WSi4C5 (space group R3m) by GGA-PBEsol → density of states within about 0.2 eV of the Fermi energy 0.174 states/eV per atom
SnZnTi4N2 (space group P-6m2), ε_biax = -1% in the (0001) plane by DFT-LDA → density of states within about 0.2 eV of the Fermi energy 0.544 states/eV per atom, strain energy 2.918 meV per atom, half-trace of the in-plane stress tensor (compression negative) -3.003 GPa
Cr2TiSi6 (space group C222) by DFT-LDA → density of states within about 0.2 eV of the Fermi energy 0.568 states/eV per atom
Au2PbHfO4 (space group P-3m1), on the lattice of Ag2PbHfO4 by GGA-PBEsol (remark: doubtful) → density of states within about 0.2 eV of the Fermi energy 0.186 states/eV per atom
Cu2Sc (space group I4/mmm) by GGA-PBE → density of states within about 0.2 eV of the Fermi energy 0.390 states/eV per atom, mean Fermi velocity ⟨vF⟩ 4.992 10⁵ m/s, ħω_p (directional average) 4.587 eV, ab-plane unscreened plasma frequency 4.778 eV, intraband plasma frequency ωp (E ∥ c) 4.179 eV, (ρλ)_avg over directions 13.68 10⁻¹⁶ Ω m²
Nb3Ta (space group Fm-3m) by revPBE → density of states within about 0.2 eV of the Fermi energy 1.506 states/eV per atom, mean Fermi velocity ⟨vF⟩ 5.146 10⁵ m/s
FeScLa2O6 (space group P4/mmm) by DFT-LDA → density of states within about 0.2 eV of the Fermi energy 0.361 states/eV per atom, spin polarization P close to the Fermi level -78.60 %, largest on-site spin moment 2.009 μ_B
cubic NiO, ε_biax = +1.6% in the (110) plane by GGA-PBEsol (remark: not the ground state) → density of states within about 0.2 eV of the Fermi energy 0.729 states/eV per atom, mean Fermi velocity ⟨vF⟩ 2.904 10⁵ m/s, spin polarization P close to the Fermi level -7.09 %, largest on-site spin moment 1.357 μ_B [measured: unstrained NiO (Fm-3m): ordered moment = 1.8 μB (for Ni, antiferromagnetic)]
BiHgCaF (space group P4/nmm) by DFT-LDA → density of states within about 0.2 eV of the Fermi energy 0.226 states/eV per atom
InAg2Au (space group Fm-3m) by GGA-PBEsol → density of states within about 0.2 eV of the Fermi energy 0.282 states/eV per atom, mean Fermi velocity ⟨vF⟩ 12.76 10⁵ m/s
Cu3MoTi2 (space group P3m1) by GGA-PBEsol → density of states within about 0.2 eV of the Fermi energy 0.942 states/eV per atom
BiFePb2O6 (space group Fm-3m), at 7.5 GPa by TPSS (remark: not the ground state) → density of states within about 0.2 eV of the Fermi energy 0.264 states/eV per atom, spin polarization P close to the Fermi level -76.50 %, largest on-site spin moment 2.297 μ_B
NaLaRu2O6 (space group Amm2), +2% biaxial strain in the (001) plane by GGA-PBE → density of states within about 0.2 eV of the Fermi energy 0.543 states/eV per atom, spin polarization P close to the Fermi level -1.41 %, largest on-site spin moment 0.462 μ_B, strain energy 8.885 meV per atom, half-trace of the in-plane stress tensor (compression negative) 6.047 GPa
fcc Co by DFT-LDA → density of states within about 0.2 eV of the Fermi energy 1.210 states/eV per atom, mean Fermi velocity ⟨vF⟩ 3.580 10⁵ m/s, spin polarization P close to the Fermi level -59.52 %, shear modulus (VRH average) 127.7 GPa, Hill Young's modulus EH 330.8 GPa, elastic constant C11 370.5 GPa [measured: Young's modulus = 199.7 GPa (β (fcc), 298 K), C11 = 225 GPa (298 K); Co (P63/mmc): shear modulus = 76.532 GPa]
Li3SeS2 (space group P4/mmm) by r²SCAN → density of states within about 0.2 eV of the Fermi energy 0.286 states/eV per atom
VSnS4 (space group Cmmm) by GGA-PBEsol → density of states within about 0.2 eV of the Fermi energy 0.394 states/eV per atom, spin polarization P close to the Fermi level 63.86 %, largest on-site spin moment 1.102 μ_B
L12 Ni3Fe, +0.5% uniaxial deformation along [111] by GGA-PBE → density of states within about 0.2 eV of the Fermi energy 0.767 states/eV per atom, mean Fermi velocity ⟨vF⟩ 3.149 10⁵ m/s, spin polarization P close to the Fermi level -60.88 %, largest on-site spin moment 2.902 μ_B, strain energy 0.235 meV per atom, uniaxial stress (+ tensile, − compressive) 1.529 GPa [measured: unstrained Fe0.25Ni0.75 (Pm-3m): ordered moment = 3.1 μB (single crystal, for Fe, 300 K, atomically ordered, neutron scattering)]
In (space group P6/mmm) by PBEsol+D3(BJ) → density of states within about 0.2 eV of the Fermi energy 0.547 states/eV per atom, mean Fermi velocity ⟨vF⟩ 13.45 10⁵ m/s
FeMnGe2 (space group P21), -0.8% uniaxial deformation along [100] by r²SCAN → density of states within about 0.2 eV of the Fermi energy 0.506 states/eV per atom, spin polarization P close to the Fermi level -7.87 %, largest on-site spin moment 2.697 μ_B
rutile WO2 (space group P42/mnm) by r²SCAN → density of states within about 0.2 eV of the Fermi energy 0.241 states/eV per atom
NiAs-type CrTe (space group P63/mmc) by r²SCAN → density of states within about 0.2 eV of the Fermi energy 0.366 states/eV per atom, mean Fermi velocity ⟨vF⟩ 4.163 10⁵ m/s, spin polarization P close to the Fermi level 99.84 %, largest on-site spin moment 3.856 μ_B [measured: ordered moment = 2.45 μB (NiAs type, for Cr)]
PbPt6Si2 (space group P-6), at the lattice parameters of Pt6GeSi2 by GGA-PBEsol → density of states within about 0.2 eV of the Fermi energy 0.172 states/eV per atom
TaNbCN (space group Cm), -1.2% uniaxial strain along [100] by optB88-vdW → density of states within about 0.2 eV of the Fermi energy 0.512 states/eV per atom, mean Fermi velocity ⟨vF⟩ 3.383 10⁵ m/s, strain energy 2.088 meV per atom, uniaxial stress (+ tensile, − compressive) -5.038 GPa
NbSeTe (space group P-6m2) by PBE+D3(BJ) → density of states within about 0.2 eV of the Fermi energy 1.081 states/eV per atom